Calculated properties

According to MACE-MPA-0 (machine-learned potential), monoclinic KO6Rb [No. 12] (remark: doubtful: it relaxed to a cell whose proportions differ from the given one's by over 8%) has a V/N of 18.9 Å³ per atom.
At the DFT-r2SCAN level, tetragonal AlCu2Rh [No. 123] shows a DOS near EF (about ±0.2 eV) of 0.231 states/eV per atom, an average electron speed at the Fermi level of 6.790 10⁵ m/s, a direction-averaged Drude plasma frequency of 5.558 eV, a Drude ħω_p (ab-plane component) of 6.293 eV, an unscreened plasma frequency along c of 3.673 eV and a direction-averaged resistivity scaling figure of merit (ρ0λ) of 12.90 10⁻¹⁶ Ω m².
According to DFT-PBEsol, γ-GeMg2O4 (+3% uniaxial strain along [001]) has a V/N of 10.2 Å³ per atom. When unstrained GeMg2O4 (Fd-3m) is measured, the volume is 10.01 Å³/atom (diffraction).
According to DFT-HSE06, Sn3Si3N8 [R-3m] (remark: without LO-TO splitting) has a highest phonon wavenumber at q = 0 (without LO–TO splitting) of 899 cm-1.
According to DFT-HSE06, triclinic CdGaKTe3 [No. 1] has a computed bandgap energy of 1.07 eV.
According to DFT-r2SCAN, trigonal F6FeInSr [No. 156] has a minimum optical phonon frequency ω_min at the Γ point (imaginary modes negative) of -91.80 cm-1.
At the PBEsol+D3(BJ) level, cubic CTe2 [No. 205] (at 6 GPa) shows a minimum optical phonon frequency ω_min at the Γ point (imaginary modes negative) of -191.4 cm-1.
According to DFT (LDA), LaGa2Ge2 [I4/mmm] (remark: doubtful: it includes the strain energy of another functional's geometry) has an E_f of -0.44 eV/atom.